Calculated properties

wurtzite ZnTe (space group P63mc) was studied in PBE0, where its calculated minimum direct energy gap equals 2.671 eV. As measured, ZnTe (P63mc) has a band gap of 2.3 eV (nanostructure, micro-photoluminescence of single nanowires at room temperature). Within PBEsol, a 2D slab of Ga2STe2 (on the lattice of Sb2STe2) is found to have a D(E) averaged from about 0.2 eV below to about 0.2 eV above EF of 0.607 states/eV per atom. Within r2SCAN+D3(BJ), BeCd2Se3 (space group No. 156) is found to have an electron effective mass m* of 0.14 mₑ. BiSbS3 (space group No. 160) (-1.5% uniaxial strain along [1-100]) was studied in vdW-DF-cx, where its elastic strain energy equals 1.334 meV atom⁻¹ and its applied uniaxial stress (σ > 0 for tension) equals -1.081 GPa. GaLi2Sr (space group No. 166) was studied in PBEsol, where its calculated E_gap equals 0.00 eV. Within SCAN, NbSnSr2O6 (space group No. 123) is found to have a D(E) averaged from about 0.2 eV below to about 0.2 eV above EF of 0.340 states/eV per atom. GaNaK2As2 (space group No. 72) (-3% biaxial strain in the (001) plane) was studied in PBEsol, where its calculated E_gap equals 1.02 eV. Within PET-OMAD-S (machine-learned potential), SiGe5 (space group No. 119) is found to have a frequency of the lowest Γ-point optical mode (negative values denote imaginary frequencies) of 74.73 1/cm.